At the HSE06@PBE level, MoSSe (P-6m2) (-1.6% biaxial strain in the (0001) plane) shows a computed energy gap of 1.25 eV. In experiments on MoSSe (P3m1), the band gap is 1.96 eV (film, 1 layer, 13 K, scanning tunnelling spectroscopy). According to DFT-PBE, ordered PbZr₀.₅Ti₀.₅O₃ (R3m) has a computed energy gap of 2.61 eV.